SbBP2 (P3m1, no. 156) by DFT (LDA) => DOS within ~0.2 eV of EF 0.244 states/eV per atom, average band velocity magnitude at EF 11.88 10⁵ m/s
Na2MnCl4 (Pbam), no spin by DFT (PBE) => energy referenced to the solution from a ferromagnetic initial guess 2464 meV per Mn atom
CSi7 (P-4m2) by DFT (r2SCAN) => volume 17.4 Å³ per atom
In6P3AsSb2 (Pm, no. 6) by DFT (PBEsol) => average In-site bond length (4 nearest neighbors) 2.656 Å
GaBNP (P-6m2), +0.5% biaxial strain in the (0001) plane by PBE+D3(BJ) => calculated electronic band gap 0.85 eV
TaAl5 (R-3c), +2.25% uniaxial strain along [0001] by DFT (PBE) => DOS within ~0.4 eV of EF 0.304 states/eV per atom, uniaxial normal stress (compression negative) 4.883 GPa
RuCoNi2Si8 (P2/m, no. 10) by DFT (LDA) => lowest q = 0 optical phonon frequency ν_opt (minus sign if imaginary) 81.44 cm^-1
NbN (Fm-3m) by PW91 (remark: without LO-TO splitting) => highest optical phonon frequency at Γ 378 cm^-1
MnP-type NiSi (Pnma, no. 62), under 3 GPa pressure by SevenNet-l3i5 (machine-learned potential) => volume 12.0 Å³ per atom; vs expt.: NiSi (Pnma) at ambient pressure: volume 12.15 Å³/atom (diffraction)
MgMnSe2 (I41/amd, no. 141) by r²SCAN+rVV10 => max. atomic spin moment ms 4.442 Bohr magnetons
In3GaN3As (Amm2, no. 38), shear strain of +3% between the [001] and [100] directions by revPBE+D3(BJ) => calculated electronic band gap 0.00 eV
RuRhCo2 (P4/mmm) by DFT (PBEsol) => volume 11.9 Å³ per atom
Sr3V2O8 (R-3m), -1.2% uniaxial strain along [0001] by MACE-MPA-0 (machine-learned potential) => strain energy 0.961 meV atom⁻¹, uniaxial normal stress (compression negative) -1.751 GPa
Pb2SnTiO6 (P4/mmm) by DFT (r2SCAN) => density 8.695 g/cm^3, average nearest-neighbor distance ⟨dNN⟩ 2.140 Å, a-axis lattice constant 4.021 Å, c lattice constant 7.995 Å, average Sn-site bond length (6 nearest neighbors) 2.030 Å
tetragonal CsO2, ε_biax = +2% in the (001) plane, all other strains zero by SevenNet-l3i5 (machine-learned potential) => strain energy 2.521 meV atom⁻¹, average in-plane stress (σxx + σyy)/2 (tensile > 0) 0.772 GPa
alumotantite (AlTaO4), uniaxial [010] strain of +2% by DFT (PBE) => effective mass of electrons 0.88 m_e
Pt3NiAl4 (R3, no. 146), uniaxial [1-100] strain of +1% by DFT (PBEsol) (remark: doubtful) => DOS within ~0.2 eV of EF 0.193 states/eV per atom
SnGe6SeTe6 (Cm), +4.5% uniaxial strain along [100], other dimensions held by HSE06@PBE => calculated smallest valence-to-conduction band gap at the same k-point 0.744 eV
Ga3AlAs2Bi2 (Pm, no. 6), biaxial ε∥ = -1%, (001) plane by DFT (PBE) => largest Al–ligand distance in the first coordination shell 2.789 Å, strain perpendicular to the (001) plane 0.593 %
ordered Cd0.5Hg0.5Te (P-4m2, no. 115), ε_biax = +2% in the (100) plane, all other strains zero by SevenNet-0+D3(BJ) (machine-learned potential) (remark: without LO-TO splitting) => highest optical phonon frequency at Γ 134 cm^-1
RuZr3Ni2Si3 (P3m1, no. 156) by DFT (PBEsol) (remark: doubtful: it includes the strain energy of another functional's geometry) => heat of formation -0.52 eV atom⁻¹
CdZn2SSe2 (P3m1, no. 156) by PBEsol+U (remark: doubtful) => mean clamped-ion dielectric constant 6.870, direction-averaged n(0) 2.621
Co4TiGe (P-6m2, no. 187) by DFT (PBEsol) => volume 11.4 Å³ per atom
YSc2GaN4 (C2/m, no. 12), uniaxial [001] strain of -1.2% by vdW-DF-cx => calculated electronic band gap 0.35 eV